DFT results

* MoRu3Si4 in R3, spin-orbit: if heavy: phonons alone in r2SCAN, at 300 K intrinsic (phonon-limited) resistivity ρ at 300 K 109.55 micro-ohm cm, electron λ_mfp(300 K) 1.9 nm
* Ba5Nb2O9 in P63/mmc: DFT-HSE06 calculated band-gap energy 0.64 eV
* CuBeO2 in P42/mmc, temperature: 300: r2SCAN+U Γ_4ph/Γ_total of heat-carrying phonons at 300 K (r2SCAN+U, BTE) 4.1 %, Λ_50 (r2SCAN+U phonon BTE, 300 K) 65.1 nm
* tetragonal ZnSbAs in P4₁2₁2, tetragonal, temperature: 600, bands: hse06, carriers: electrons, doping: 19: r2SCAN's bands fitted to HSE06's (with spin-orbit coupling) HSE06+SOC band gap of the bands used 1.35 eV
* Ho3AsSeS in C2/m: r2SCAN+rVV10 width of the transparency window above the lowest plasmon 0.10 eV, hyperbolic window width ΔE 0.00 eV, chroma 48, L* 46, a* 48, b* (yellowness/blueness) -3
* rhombohedral K₄Sn₂Sb₂BrCl in R3m, rhombohedral: HSE06+D3 V/N 33.1 Å³/atom
* NiPt3O4 in Cmmm: Meep, on r2SCAN+U wire grid polarizer contrast ratio at 365 nm 17.6 dB, TM transmittance of the wire-grid polarizer at 365 nm 71 %
* HgTi2O5 in P-1, (100) surface: DFT-r2SCAN surface energy 0.43 J m-2
* cubic Y₄BiSe₃ in Pm3̄m, cubic: r2SCAN+rVV10, from the optical spectrum Drude plasma frequency 4.99 eV
* cubic ZnNi₃O₄ in Pm3̄m, cubic: r2SCAN+U largest local moment 1.66 Bohr magnetons, saturation magnetic polarisation J_s 0.00 T, energy gain of the FM state over the most stable alternative spin configuration -111 meV per magnetic atom
* rhombohedral Bi₉Sb₄As₃ in R3̄m, rhombohedral: r2SCAN+rVV10 V/N 30.0 Å³/atom
* calcite lutetium borate in R3̄c, rhombohedral: DFT-r2SCAN V/N 11.3 Å³/atom; vs experimental value: volume = 11.31 Å³/atom (diffraction)
* orthorhombic TlCu₃Sc₂S₅(010) slab in Cmcm, orthorhombic: DFT-r2SCAN surface energy 0.43 J m-2
* GdYO2Te in I4mm: DFT-HSE06 calculated band-gap energy 1.82 eV
* orthorhombic palladium diselenide in Pbca, orthorhombic, start: HSE06, carriers: electrons: G0W0 from HSE06, with spin-orbit coupling where it matters, averaged at 300 K, over all directions average electron effective mass m_e* from G0W0 0.40 m₀
* monoclinic LiNi₁₂O₁₃ in C2/m, monoclinic: r2SCAN+DMFT at 600 K with no U on the anions DMFT optical spectral weight below 0.5 eV relative to band theory 7 %, T_vis of a 10 nm metal film from DMFT 88 %, α_sol (flat surface, DMFT) 86 %, α_DMFT(λ = 5000 nm) 12.8 per μm, R(5000 nm) from DMFT 72 %, paramagnetic gap from the DMFT optics calculation 0.0 eV
* tetragonal Ca₂PtH₂ in I4/mmm, tetragonal: DFT-HSE06 density ρ 5.66 g cm⁻³, decomposition energy ΔE_d (compound minus competing phases) 89 meV per atom
* tetragonal Na₂BiNi₂V₃O₁₂(110) slab in I4₁/acd, tetragonal: r2SCAN+U surface energy 0.93 J m-2
* monoclinic LiCr₂Te₄ in C2/m, monoclinic: phonons alone in PBEsol, with the spins held in order, at 300 K intrinsic (phonon-limited) resistivity ρ at 300 K 40.13 micro-ohm cm, phonon-limited electron mean free path at 300 K 12.1 nm
* rhombohedral Sr₄SnO₆ in R3̄c, rhombohedral: PBEsol, with HSE06's band energies weighted electron mobility μ(m*_DOS/m_e)^(3/2) 18 cm²/Vs, mobility of electrons parallel to the crystallographic c axis 91 cm²/Vs
* tetragonal SiSeS in I4₁/a, tetragonal, temperature: 300: DFT-r2SCAN r2SCAN BTE lattice thermal conductivity along c at 300 K 0.42 W/(m·K)
* tetragonal Cs₂Au in I4/mmm, tetragonal: r2SCAN, for the best-conducting or the mean polarisation ħω at interband Im ε = 1 (best-conducting or mean polarization) 0.44 eV
* LiBO2 in P21/c: r2SCAN+rVV10 density ρ 2.27 g cm⁻³, E_coh 5.97 eV per atom; vs experimental value: density = 2.18 g/cm³
* tetragonal Pb₂TiO₄ in P4₂/mbc, tetragonal: DFT-r2SCAN density ρ 7.67 g cm⁻³, decomposition energy ΔE_d (compound minus competing phases) 22 meV per atom, E_coh 5.23 eV per atom